Calculated properties

crystal; symmetry; case; method; remark; result; lab value
PtO₂; P6₃mc; (0001) biaxial strain, ε = -2%; GW (G0W0@r²SCAN); -; theoretical band gap 3.1 eV; PtO2 (P-3m1): band gap 1.8 eV (nanostructure, quoted from Jin et al.)
Mo₃Pt₂Cu₃; P4̄m2; -; HSE; -; theoretical band gap 0.0 eV; -
SrTiNiAs₂; I4̄m2; -; HSE; without LO-TO splitting; top optical phonon 318 cm⁻¹; -
Lu₃Zn₂Ga; P4/mmm; -; GGA-PBEsol; -; "elastic constant C33 101.9 GPa; elastic constant C44 65.17 GPa; Drude plasma energy (mean over directions) 4.056 eV; Drude plasma energy (in the basal plane) 4.137 eV; Drude plasma energy (along c) 3.887 eV; resistivity times mean free path, ρλ (mean over directions) 13.96 10⁻¹⁶ Ω m²"; -
rhombohedral BN; -; under 1.5 GPa pressure; rev-vdW-DF2; -; theoretical smallest direct gap 4.686 eV; BN (hexagonal (h-BN), P63/mmc): smallest direct gap 6.4 eV (film, 300 K, photocurrent spectroscopy)
LaYO₃; P3m1; superlattice period 3 + 3; GGA-PBEsol; -; theoretical band gap 3.8 eV; -
cubic Ca2Sn; Fm-3m; -2% uniaxial strain along [001]; PET-OMat-S+D3(BJ) (machine-learned potential); -; "energy relative to the unstrained cell 2.603 meV/atom; uniaxial stress, positive in tension -1.206 GPa"; -
HgSc₂Se₂Te₂; C2; -; r²SCAN; -; "shortest distance from Te to its first shell of neighbours 2.797 Å; longest distance from Te to its first shell of neighbours 2.807 Å"; -